Calculated properties

Cd2In2O5, 2D sheet; PBEsol; EA 6.8 eV
B2 MgAg [Pm-3m, No. 221]; optB88-vdW; average DOS within approximately ±0.2 eV of the Fermi level 0.283 states/eV per atom; mean magnitude of the group velocity on the Fermi surface 12.73 10⁵ m/s
ScInSiS [P3m1, No. 156]; PBE+D3(BJ); formation enthalpy -0.6 eV per atom
TiTa [Pm-3m]; PET-OMAD-S (machine-learned potential); relative energy vs. the P-3m1 polymorph -38.27 meV per atom
AgInAsI [R3m], -4.5% biaxial strain in the (11-20) plane; PBE+D3; calculated band-gap energy 0.1 eV
VMoGe4 [P2_1/m, No. 11], -3% [100] uniaxial strain; SevenNet-0 (machine-learned potential); ΔE vs. the undeformed cell 3.349 meV per atom; uniaxial stress (+ tensile, − compressive) -2.154 GPa
magnesite (MgCO3) [R-3c], +1% biaxial strain in the (0001) plane; PBE; ΔE vs. the undeformed cell 1.390 meV per atom; average in-plane stress (tensile positive) 2.636 GPa
BaPb3 [R-3m, No. 166], +2% [0001] uniaxial strain; PBE; average DOS within approximately ±0.4 eV of the Fermi level 0.473 states/eV per atom
wurtzite SiGe [P63mc], +1% biaxial strain in the (0001) plane; PBEsol; ΔE vs. the undeformed cell 2.492 meV per atom; average in-plane stress (tensile positive) 1.962 GPa
RbV2O5 [Pmmn, No. 59]; r2SCAN; V/N 16 Å3/atom
delafossite CuInO2 [R-3m]; PBE; calculated band-gap energy 0.4 eV
HfTaNb2C4 [C2/m], -3% biaxial strain in the (001) plane; PBEsol; V/N 11 Å3/atom
Al5NP3As [Imm2]; r2SCAN; transverse elastic wave velocity in the polycrystal 4.421 km s⁻¹; elastic Debye temperature θ_D 554.5 K
Co2C [Pnnm, No. 58]; PET-OMAD-S (machine-learned potential); V/N 9 Å3/atom; vs measured: volume 9.38 Å³/atom (diffraction)
HgAgBrI [P3m1, No. 156], at 3 GPa; revTPSS (remark: doubtful); average DOS within approximately ±0.4 eV of the Fermi level 0.498 states/eV per atom
CdIn2SnO6 [P-6m2, No. 187]; r2SCAN; V/N 14 Å3/atom
NbW [Pm-3m]; rSCAN; average DOS within approximately ±0.2 eV of the Fermi level 0.597 states/eV per atom; mean magnitude of the group velocity on the Fermi surface 8.034 10⁵ m/s
MgHfN2 [I-42d, No. 122]; MACE-MPA-0 (machine-learned potential); V/N 14 Å3/atom
La2FeScO6 [P4/mmm, No. 123], at 20 GPa; PBEsol; calculated band-gap energy 0.0 eV
CaSrTi2O6 [Amm2, No. 38], -3% biaxial strain in (001), no Poisson relaxation; LDA; CBM effective mass 0.49 m_0
PbSe [Pm-3m, No. 221]; LDA; E − E_rocksalt 240.0 meV per atom
Sr2H3I [P-3m1], +2% uniaxial strain along [1-100], other dimensions held; LDA; direction-averaged hole mass m_h (harmonic mean) 0.270 m_0; ΔE vs. the undeformed cell 1.471 meV per atom; uniaxial stress (+ tensile, − compressive) 1.528 GPa
Pb2TiSnO6 [P4/mmm, No. 123]; PBEsol (remark: doubtful); direction-averaged hole mass m_h (harmonic mean) 0.495 m_0
InGaAsSb [Pmm2, No. 25]; PBE; largest Sb–ligand distance in the first coordination shell 2.819 angstrom
m-ZrO2, +0.8% (010) biaxial strain; PBEsol; unit cell dimension a 5.169 angstrom; unit cell dimension b 5.177 angstrom; lattice constant c 5.338 angstrom; density 5.811 g/cm3; average nearest-neighbour interatomic distance 2.080 angstrom; minimum first-shell distance around Zr 2.044 angstrom; vs measured: ZrO2 (P21/c): a = 5.147, b = 5.205, c = 5.319 Å (powder XRD, on the paper's own axes); unstrained ZrO2 (monoclinic, P21/c): density 5.89 g/cm³ (298 K)
VSeO4 [P2_1/c, No. 14], non-spin-polarized; r2SCAN; unit cell dimension b 10.08 angstrom; lattice constant c 7.748 angstrom; density 4.233 g/cm3; average nearest-neighbour interatomic distance 1.682 angstrom; vs measured: VSeO4 (P21/c): a = 4.017, b = 9.788, c = 8.001 Å (on the paper's own axes)
CaF2-type PtAl2; PBE; V/N 18 Å3/atom; vs measured: volume 17.20 Å³/atom (diffraction)
Fe4GaAlB4 [Cmmm, No. 65], AFM, alternating (001) planes; PBEsol (remark: doubtful: it includes the strain energy of another functional's geometry); total energy with respect to the ferromagnetically initialised solution 39.90 meV per Fe atom
ScPb2NbO6 [Amm2, No. 38], -1.5% (001) biaxial strain; WC; direction-averaged hole mass m_h (harmonic mean) 0.566 m_0
Cu3Ni5 [I4/mmm, No. 139]; PBE; V/N 11 Å3/atom
Na2NiAs2 [Cmcm, No. 63]; PW91; average DOS within approximately ±0.2 eV of the Fermi level 0.238 states/eV per atom
ordered WGe0.5Si1.5 [Pm, No. 6]; PBEsol; average DOS within approximately ±0.4 eV of the Fermi level 0.159 states/eV per atom